Formula & Space group & System & Method & Remark & Result & expt. \\
\hline
MnPS3 & C2/m & - & vdW-DF2 & - & calculated band gap 1.3 eV & band gap 3.0 eV (monoclinic) \\
Gd2O3 & Ia-3 & - & B3LYP & - & spin moment of Gd 6.87 μB & - \\
KTP-type RbTiO5As & - & - & DFT (LDA) & - & volume 14 Å³ per atom & volume 14.89 Å³/atom (295 K, diffraction) \\
cubic InAs & F-43m & - & B3LYP & - & lattice constant a 6.210 Å & a = 6.06 Å (300 K) \\
GdK3F6 & P21/c & - & PBE+D3 & - & net moment 0.7 μB per atom & - \\
pyrite-type OsSe2 & - & r2SCAN-optimized structure & RPA & - & cohesive energy 4.76 eV per atom & cohesive energy 4.42 eV per atom (heats of formation) \\
InI & Cmcm & - & RPBE & it relaxed far from the starting structure & static permittivity 38 & static permittivity 26 (orthorhombic, 298 K) \\
cubic CdF2 & - & - & r²SCANh & of the electrons alone, at long wavelengths & refractive index 1.59; birefringence 0.000 & refractive index 1.56 (C1 (fluorite), at 589 nm) \\